formula; symmetry; system; measured; method; remark; result
La2GaCoO6; R-3, no. 148; -; -; r2SCAN-L; doubtful: the cell isn't fully relaxed; calculated minimum vertical band gap 1.129 eV
Na4BaP2; R-3m; on the lattice of Na4RaP2; -; DFT-PBEsol; -; calculated minimum vertical band gap 0.810 eV
stannite Cu2ZnGeSe4; I-42m, no. 121; +1% biaxial strain in the (001) plane; unstrained Cu2ZnGeSe4 (I-4): band gap = 1.38 eV (powder, diffuse reflectance); hybrid DFT (HSE06); -; "calculated minimum vertical band gap 0.849 eV; strain-induced change in total energy 1.102 meV/atom; mean biaxial stress (tension positive) 0.792 GPa"
InGaAl3N5; R3m, no. 160; +3% biaxial strain in the (0001) plane, other dimensions held; -; TASK; -; calculated minimum vertical band gap 2.305 eV
Ba4Te3Se; Pm-3m; -; -; evGW@r2SCAN; -; calculated minimum vertical band gap 3.173 eV
SnPb3F4Br4; Cm, no. 8; -; -; DD-RSH-CAM+SOC; -; calculated minimum vertical band gap 3.464 eV
BaAs; P-6m2, no. 187; -; -; hybrid DFT (HSE06); -; calculated minimum vertical band gap 1.479 eV
ordered Ca0.25Sr0.75S; P4/mmm, no. 123; -; -; GW (G0W0@PBEsol); -; calculated minimum vertical band gap 3.943 eV
β-GaS; P6_3/mmc, no. 194; -2.25% uniaxial strain along [0001], other dimensions held; unstrained GaS (hexagonal, P63/mmc): smallest direct gap = 3.05 eV; r2SCAN50; -; calculated minimum vertical band gap 5.127 eV
GaBP2; P-4m2, no. 115; -1% uniaxial strain along [001]; -; GLLB-SC; -; calculated minimum vertical band gap 1.195 eV
tetragonal PbTiO3; -; +4.5% biaxial strain in the (110) plane; -; r2SCANh; -; calculated minimum vertical band gap 3.802 eV
ordered Sn0.5Si0.5O2; I-4, no. 82; +1.5% biaxial strain in the (001) plane; -; GAM; -; calculated minimum vertical band gap 3.322 eV
In4AlP4As; Imm2, no. 44; -; -; r2SCANh; -; calculated minimum vertical band gap 1.721 eV
In2CO; I-42d, no. 122; -; -; HISS; -; calculated minimum vertical band gap 1.431 eV
TiSi2C3; P63mc; +2% uniaxial strain along [0001]; -; hybrid DFT (HSE06); -; calculated minimum vertical band gap 2.229 eV
Ag3NbS2TeSe; Cm, no. 8; +2% biaxial strain in the (001) plane, other dimensions held; -; hybrid DFT (HSE06); -; calculated minimum vertical band gap 2.560 eV